## rhombohedral Al4C3 in R-3m, +1% biaxial strain in the (0001) plane
PBEsol results
mean atomic volume: 11.7 Å3/atom
expt.: unstrained Al4C3 (R-3m): volume = 11.42 Å³/atom (diffraction)

## copper
PBEsol results
mean atomic volume: 11.3 Å3/atom
expt.: volume = 11.81 Å³/atom (diffraction)

## ordered Cs$_{0.5}$Na$_{0.5}$F in #123
PBEsol results
mean atomic volume: 21.6 Å3/atom

## nickeline (NiAs) in P63/mmc, +2% biaxial strain in the (11-20) plane
LDA results
mean atomic volume: 13.7 Å3/atom
expt.: unstrained NiAs (P63/mmc): volume = 14.07 Å³/atom (diffraction)

## L12 scandium trialuminide, under 5 GPa pressure
PET-MAD-S 1.6 (machine-learned potential) results
mean atomic volume: 16.3 Å3/atom

## CaZn$_{2}$P$_{2}$ in #164
PBEsol results
mean atomic volume: 18.5 Å3/atom
expt.: volume = 19.31 Å³/atom (diffraction)

## nickel disilicide in #225
PBEsol results
mean atomic volume: 13.0 Å3/atom
expt.: volume = 13.17 Å³/atom (diffraction)

## Ga$_{2}$AlAs$_{3}$ in #119, uniaxial [100] strain of +2.25%
GFN1-xTB (tight binding) results
mean atomic volume: 23.4 Å3/atom